Simulation summary

Task: estimate the DFT-HSE06 result for Sc3TiSn2N2 (P3m1).
Answer: density of states N(E) averaged over approximately E<sub>F</sub> ± 0.2 eV 0.309 states/eV per atom, shear modulus (VRH average) 89.56 GPa, VRH-averaged elastic modulus E 218.3 GPa, single-crystal elastic constant C11 251.9 GPa, single-crystal elastic constant C12 75.10 GPa and single-crystal elastic constant C13 60.66 GPa

Task: estimate the rev-vdW-DF2 result for In<sub>4</sub>SnTe<sub>4</sub> (Pa-3).
Answer: electron band mass 0.07 m_e

Q: What does SevenNet-l3i5 (machine-learned potential) give for Y<sub>2</sub>Mo<sub>2</sub>O<sub>7</sub> pyrochlore (uniaxially strained by -0.8% along [001])?
A: The mean atomic volume is 13 Å3/atom.
When unstrained Y2Mo2O7 (Fd-3m) is measured, the volume is 12.17 Å³/atom (diffraction).

Task: estimate the r²SCAN+rVV10 result for Mn3FePb2F12 (C2).
Answer: total magnetic moment per atom 1.1 Bohr magnetons per atom

Task: estimate the DFT-HSE06 result for PbGe<sub>3</sub>Se<sub>2</sub>Te<sub>2</sub> (Fmm2) (keeping the Sn<sub>3</sub>PbSe<sub>2</sub>Te<sub>2</sub> lattice).
Answer: calculated E<sub>g</sub> (direct) 1.093 eV

Q: What does mBJ give for Al<sub>4</sub>Se<sub>4</sub>TeS (Pmm2) ((100)-plane biaxial strain: -3%) (remark: doubtful)?
A: The electron band mass is 0.56 m_e.

Task: estimate the CAM-B3LYP result for C12Cl8AuN5O3 (C2).
Answer: calculated E<sub>g</sub> (direct) 5.554 eV

Task: estimate the r²SCAN+rVV10 result for TiPt2S2Se4 (Cm).
Answer: directionally averaged hole effective mass (harmonic mean) 0.651 m_e